Computed values

We ran PBE on InAlPSb [Pm] and found that its volume per atom is 29 Å³ per atom.
When NaYBi [I4/mmm, tetragonal] is calculated with SevenNet-0 (machine-learned potential), the volume per atom is 34 Å³ per atom.
We ran MACE-MPA-0 (machine-learned potential) on Ga6AlInO12 [P1, triclinic] and found that its volume per atom is 11 Å³ per atom.
We ran PET-MAD-S 1.6 (machine-learned potential) on TlAlPSb [P3m1] and found that its volume per atom is 28 Å³ per atom.
When geikielite (MgTiO3) [R-3, rhombohedral] is calculated with SevenNet-l3i5 (machine-learned potential), the volume per atom is 11 Å³ per atom. As measured, it has a volume of 10.26 Å³/atom (diffraction).
We ran PBEsol on Rb2KAsCl5F [I4mm, tetragonal] and found that its volume per atom is 29 Å³ per atom.
When Ta3Nb3C2N4 [C2, monoclinic] is calculated with PET-OMat-S (machine-learned potential), the volume per atom is 12 Å³ per atom.
We ran PET-OMAD-S (machine-learned potential) on monoclinic Y2O3 and found that its volume per atom is 13 Å³ per atom. Measurements on Y2O3 (Ia-3) find a volume of 14.90 Å³/atom (295 K, diffraction).
When Zr2TaC3 [P-3m1, trigonal] is calculated with r2SCAN, the volume per atom is 12 Å³ per atom.
We ran r2SCAN on ScYSi2O7 [C2] and found that its volume per atom is 12 Å³ per atom.
We ran PBE on Sc4ZrTi2O12 [R-3, rhombohedral] and found that its volume per atom is 11 Å³ per atom.
When Ru4GeP [P4mm] is calculated with PET-OMat-S (machine-learned potential), the volume per atom is 14 Å³ per atom.
When CsRbBa2I6 [Pmn21, orthorhombic] is calculated with PBEsol, the volume per atom is 47 Å³ per atom.
We ran PBEsol on In [Im-3m, cubic] and found that its volume per atom is 26 Å³ per atom. Experimentally, In (I4/mmm) has a volume of 26.14 Å³/atom (diffraction).
We ran PBEsol on Li2Si [R-3m, rhombohedral] and found that its volume per atom is 17 Å³ per atom.
When CaHfPt2 [Amm2, orthorhombic] is calculated with LDA, the volume per atom is 19 Å³ per atom.